Simulation summary

With HSEsol, we obtain for calcium metavanadate in C2/m a static dielectric constant of 9.7. In experiments on CaV2O6 (C2/m), the static permittivity is 10.2 (powder, microwave dielectric measurement).
Calculations on A15 V3Si in Pm-3n with DFT (PBE) yield a formation energy per atom of -0.47 eV/atom. As measured, it has a formation enthalpy of -150.62 kJ/mol (298 K).
With DFT (r2SCAN), we obtain for cubic Laves phase GdFe₂ a net magnetic moment μ of 1.12 μB per atom. Experiment gives it a saturation moment per atom of 1.13 μB (MgCu2 type).
With vdW-DF2, we obtain for orthorhombic cesium lead tribromide (remark: it relaxed far from the starting structure) a stiffness matrix element C33 of 17.0 GPa, a stiffness matrix element C44 of 5.2 GPa and a stiffness matrix element C66 of 6.8 GPa.
With vdW-DF3-opt2, we obtain for chalcopyrite silver aluminium telluride a calculated E_g of 1.03 eV. Experiment gives it a band gap of 2.27 eV.
With PBE+D3, we obtain for Ru2VGe in Fm-3m a calculated E_g of 0.00 eV.
Calculations on NaCl-type sodium bromide (r2SCAN+rVV10 optimized structure) with G0W0 and the Bethe-Salpeter equation, for the lowest exciton, which may be dark or indirect yield a calculated optical band gap energy of 6.65 eV. Measurements on it find a band gap of 7.5 eV (rock-salt, approximate).
With hybrid DFT (HSE06), we obtain for orthorhombic lanthanum orthoferrite in Pnma (after r2SCAN+U structural relaxation) a calculated E_g of 3.65 eV.
With optB86b-vdW, we obtain for cubic pyrochlore Cd₂Re₂O₇ a formation energy per atom of -1.49 eV/atom.
Calculations on Li₂In₂GeS₆ in Cc with DFT (r2SCAN) yield a formation energy per atom of -0.93 eV/atom.
Calculations on FeV2O4 in Fd-3m with vdW-DF-cx yield a net magnetic moment μ of 0.00 μB per atom. When it is measured, the saturation moment per atom is 0.279 μB (spinel).
With DFT (r2SCAN), we obtain for gray selenium (r2SCAN+rVV10 optimized structure) an optical permittivity ε_opt of 10.7. In the lab, it shows an electronic permittivity of 12 (trigonal, along c, far-infrared reflectivity).
Calculations on cesium bismuth telluride in C2/m with hybrid DFT (HSE06) yield a unit-cell parameter a of 52.313 Å, a b of 4.409 Å, a c of 14.696 Å and a crystallographic angle β of 100.27 °. In experiments on CsBi4Te6 (C2/m), a = 51.92, b = 4.402, c = 14.512 Å (single crystal, 293 K, single-crystal X-ray diffraction, on the paper's own axes).
Calculations on CaZn₂N₂ in P3̄m1 with HSEsol yield a calculated E_g of 1.98 eV. In experiments on it, the band gap is 1.98 eV (trigonal, isostructural to CaMg2N2, ceramic, 10 K, photoluminescence).
Calculations on tantalum tetrachloride in C2/m with LAK yield a unit-cell parameter a of 11.889 Å, a b of 6.846 Å, a c of 8.183 Å and a crystallographic angle β of 131.57 °. Experiment gives it a = 11.898, b = 6.775, c = 8.145 Å (diffraction cell quoted from ICSD 402406, on the paper's own axes).
With PBE0, we obtain for marcasite-type osmium diphosphide a unit-cell parameter a of 5.085 Å, a b of 5.892 Å and a c of 2.910 Å. Experiment gives it a = 5.101, b = 5.902, c = 2.918 Å (diffraction, on the paper's own axes).
With vdW-DF-cx, we obtain for CaZn₂P₂ in P3̄m1 a unit-cell parameter a of 3.997 Å and a c of 6.730 Å. When CaZn2P2 (P-3m1) is measured, a = 4.038, c = 6.836 Å (CaAl2Si2 type, X-ray diffraction).
Calculations on α-tin(II) sulfide with DFT (PBEsol) yield a unit-cell parameter a of 11.092 Å, a b of 3.983 Å and a c of 4.238 Å. As measured, it has a = 11.19, b = 3.98, c = 4.33 Å (295 K, synchrotron powder XRD, on the paper's own axes).
Calculations on B1 calcium telluride with BLYP yield a unit-cell parameter a of 6.497 Å. Measurements on CaTe (Fm-3m) find a = 6.34 Å (rock-salt, 298 K).
Calculations on rock-salt sodium fluoride in Fm3̄m with PBE0 yield a Debye characteristic temperature of 485 K. Experimentally, it has a Debye temperature of 492 K (cubic, single crystal).
Calculations on cubic cesium lead trichloride with SCAN yield a stiffness matrix element C33 of 59.0 GPa, a stiffness matrix element C44 of 5.4 GPa and a stiffness matrix element C66 of 5.4 GPa. When CsPbCl3 (Pm-3m) is measured, the C44 is 5.04 GPa (by ultrasound).
With PBE0, we obtain for sodium sulphite in P3̄ a calculated minimum direct energy gap of 7.49 eV.
With optB86b-vdW, we obtain for YNiGe₃ in Cmmm a formation energy per atom of -0.62 eV/atom.
Calculations on TaPt₃ in P2₁/m with PBE0 yield a mean atomic volume of 15.5 Å³ per atom. In the lab, TaPt3 (P21/m) shows a volume of 15.35 Å³/atom (diffraction).
With revPBE, we obtain for Na₂ZnGe₂Se₆ in I4/mcm a formation energy per atom of -0.61 eV/atom.
Calculations on tetragonal sodium thiophosphate in P4̄2₁c with PET-OMAD, harmonic, on a structure that the potential relaxed and DFT didn't (remark: without LO-TO splitting) yield a maximum zone-center phonon frequency (no LO-TO splitting) of 544 1/cm. In experiments on Na3PS4 (P-421c), the highest zone-centre phonon is 570 cm⁻¹ (powder, 100 K, Raman).
Calculations on tetragonal BaTiO3 in P4mm with DFT (r2SCAN) yield an atomisation energy per atom of 6.46 eV/atom.
Calculations on boron subphosphide in R3̄m with r2SCANh yield a formation energy per atom of -0.33 eV/atom. Measurements on it find a formation enthalpy of -129.7 kJ/mol (298 K, from white phosphorus; uncertainty up to 25 kcal/mol; assumed Debye temperature used, vapour equilibrium).
With HSE06+D3, we obtain for barium gadolinium niobate in I4/m a calculated minimum direct energy gap of 4.68 eV.
Calculations on pseudobrookite-type magnesium dititanate with rVV10 yield a G (polycrystalline average) of 71.3 GPa, an aggregate Young's modulus of 187 GPa, an isotropic Poisson's ratio of 0.309, a stiffness matrix element C11 of 302 GPa, a stiffness matrix element C12 of 146 GPa and a stiffness matrix element C13 of 104 GPa. In the lab, it shows a Young's modulus of 250 GPa (298 K).
Calculations on copper aluminate spinel with hybrid DFT (HSE06) yield a formation energy per atom of -2.42 eV/atom. As measured, CuAl2O4 (Fd-3m) has a formation enthalpy of -1824 kJ/mol (powder, DSC of the reaction with CO).
Calculations on magnesium thiogallate in C2/c with HSE06+D3 yield a calculated E_g of 3.37 eV.